Calculated properties

formula	space group	case	method	volume [Å³/atom]	observed
VTaO4	#65	under 20 GPa	PW91	10.4	-
MgCdZn2S4	P3m1	+1% biaxial strain in the (0001) plane	MACE-MPA-0 (machine-learned potential)	22.7	-
TiPd3Al2	#164	-	EAM (force field)	16.5	-
4H-SiC	P63mc	-	PBE	10.5	SiC (R3m): volume = 10.33 Å³/atom (diffraction)
MgZnO2	P-4m2	-0.5% biaxial strain in the (001) plane	LDA	11.5	-
ZrNbN2	#123	-	MACE-MPA-0 (machine-learned potential)	11.6	-
Ba2ZrTiO6	#225	(110) in-plane biaxial strain of -1.6%	LDA+U+SOC	12.9	-
SnSSe	#156	-	LDA	23.3	-
rutile-type TaO2	-	-	PBE	12.0	TaO2 (I41/a): volume = 11.31 Å³/atom (diffraction)
defect chalcopyrite CdGa2Se4	#82	(110) in-plane biaxial strain of +0.75%	PBE	27.3	unstrained CdGa2Se4 (I-4): volume = 25.28 Å³/atom (diffraction)
Cu2InAlO4	#164	-	SevenNet-l3i5+D3(BJ) (machine-learned potential)	11.9	-
Nb2CuAl	#47	(001) in-plane biaxial strain of +2%	PBEsol	15.7	-
β-Cu2HgI4	#121	-	GFN1-xTB (tight binding)	33.5	volume = 32.45 Å³/atom (diffraction)
Hf2TaNbC4	#12	-	PET-OMat-S (machine-learned potential)	11.9	-
WReTe4	#187	-	rev-vdW-DF2	25.6	-
In2S3	#166	-	r2SCAN+rVV10	22.4	In2S3 (R-3c): volume = 21.83 Å³/atom (diffraction)
α-Ti	-	-	LDA	16.1	volume = 17.66 Å³/atom (diffraction)
delta-WN	P-6m2	+1% biaxial strain in the (0001) plane	WC	10.3	unstrained WN (P-6m2): volume = 10.23 Å³/atom (diffraction)
GeSi5	#51	-2.4% uniaxial strain parallel to [010]	Tersoff (force field)	20.2	-
Si2GeN4	#11	(100) in-plane biaxial strain of +2.4%	PBEsol	11.4	-
TaRuO4	#14	-	PBEsol	10.1	-
BAlAsSb	#25	-	PBE+D3(BJ)	20.5	-
HgCdTe2	#160	-	LDA	33.4	-
TiSiO4	#3	-1.5% uniaxial strain parallel to [001]	r2SCAN+D3(BJ)	14.6	-
InNaO	#123	(001) in-plane biaxial strain of -1.2%	PBE+rVV10L	16.7	-
Al5P2As3	#160	(0001) in-plane biaxial strain of +1%	PBE	22.8	-
Pt3Cd3Ga2	#25	-	PBEsol	16.7	-
RuNiAl4	#166	-	PBEsol	15.8	-
CoNi4Si10	#166	-	SevenNet-0 (machine-learned potential)	13.3	-
CoZnO2	#166	-	PET-OMat-S (machine-learned potential)	10.0	-
MoSi2	#191	-	PBEsol	13.6	MoSi2 (I4/mmm): volume = 13.42 Å³/atom (diffraction)
AuSn8Sb	C222	+2.25% biaxial strain in the (001) plane	PBE	28.9	-